First-principles data

alpha-cristobalite SiO2 (P41212) | GGA-PBE | volume 15.4 Å³/atom; vs lab value: volume 14.35 Å³/atom (diffraction)
cubic TiCr3N4 (Pm-3m) | r²SCAN (remark: not the ground state) | elastic constant C44 171.7 GPa | largest spin moment on one atom 2.783 μB | Poisson's ratio (Hill average) 0.214 | longitudinal speed of sound in a polycrystal 9.545 km/s | transverse speed of sound in a polycrystal 5.758 km/s | elastic Debye temperature 904.2 K
orthorhombic VTaO4 (Cmmm), in the CrTaO4 lattice | GGA-PBE | bulk modulus 225 GPa
CuTlF4 (R-3m) | GGA-PBE | density of states within about 0.2 eV of the Fermi level 0.606 states/eV per atom | spin polarisation near the Fermi level -78.54 % | largest spin moment on one atom 0.365 μB
GdLuO3 (P3m1) | MACE-MPA-0 (machine-learned potential) | elastic constant C44 74.90 GPa | Poisson's ratio (Hill average) 0.389 | longitudinal speed of sound in a polycrystal 4.642 km/s | transverse speed of sound in a polycrystal 1.982 km/s | elastic Debye temperature 279.9 K
tetragonal Ag2CuIn (P4/mmm) | vdW-DF-C09 | formation energy 0.05 eV/atom
Bi3SbSe6, 2D sheet, in-plane uniaxial ε = +2%, ⊥ shortest lattice translation | rSCAN (remark: doubtful) | ionization energy 6.00 eV
hexagonal Zr2Fe3Ga (P63/mmc) | PW91 (remark: doubtful: it includes the strain energy of another functional's geometry) | formation energy -0.36 eV/atom
tetragonal Al3As2Sb (I-4m2), in the Ga3As2Sb lattice | DFT-LDA | computed smallest direct gap 1.294 eV
trigonal Cu2AuCl3 (P-3m1) | r²SCAN (remark: doubtful) | density of states within about 0.2 eV of the Fermi level 0.187 states/eV per atom
rhombohedral GaSbSe3 (R3m), at 8 gigapascals | GGA-PBEsol | volume 20.3 Å³/atom
rhombohedral Ba3SrSi8 (R32) | PET-OMat-S (machine-learned potential) | shear modulus (Hill average) 25.57 GPa | Young's modulus (Hill average) 65.78 GPa | elastic constant C11 87.27 GPa | elastic constant C12 33.77 GPa | elastic constant C13 31.45 GPa | elastic constant C33 94.12 GPa
orthorhombic MgAg2NiF7 (Imma) | PBE+U | largest spin moment on one atom 1.840 μB
cubic CsPbCl3 (Pm-3m) | r²SCAN | computed band gap 2.42 eV
tetragonal YGaN2 (P-4m2) | r²SCAN | hole mass (harmonic mean over directions) 1.390 m_e
monoclinic SnGeSe4 (P2/m), +3% biaxial strain in (100), no Poisson relaxation | vdW-DF-cx (remark: doubtful) | density of states within about 0.2 eV of the Fermi level 0.171 states/eV per atom
trigonal InGaN2 (P3m1), uniaxially strained by -1% along [11-20] | MACE-MPA-0 (machine-learned potential) | lowest optical phonon at the zone centre (negative if imaginary) 100.2 cm⁻¹
WTiMoS6, 2D sheet, in-plane uniaxial ε = +1%, ⊥ shortest lattice translation | optB86b-vdW | electron affinity 5.99 eV
Sb2SeTe2, 2D sheet, +1% in-plane biaxial strain | HSE06@PBE (remark: doubtful) | electron affinity 4.18 eV
cubic GaAl3N4 (P-43m), at 12 gigapascals | HSE | computed band gap 4.70 eV; vs lab value: Al0.75Ga0.25N (alloy, wurtzite, P63mc): band gap 5.25 eV (film, 300 K, deep-UV photoluminescence)
monoclinic ScGa2Al3N6 (Cm) | GGA-PBEsol | volume 11.4 Å³/atom
trigonal Ga2PAs (P3m1) | GGA-PBEsol (remark: without LO-TO splitting) | highest zone-center phonon frequency 350 cm-1
Mo3Ru5 (Pmm2), +3% biaxial strain in the (001) plane | PET-OMat-S (machine-learned potential) | energy relative to the unstrained cell 35.95 meV/atom | mean in-plane stress, positive in tension 12.86 GPa
zinc-blende SiGe, (001) in-plane biaxial strain of +1% | MACE-MPA-0 (machine-learned potential) | energy relative to the unstrained cell 1.581 meV/atom | mean in-plane stress, positive in tension 1.160 GPa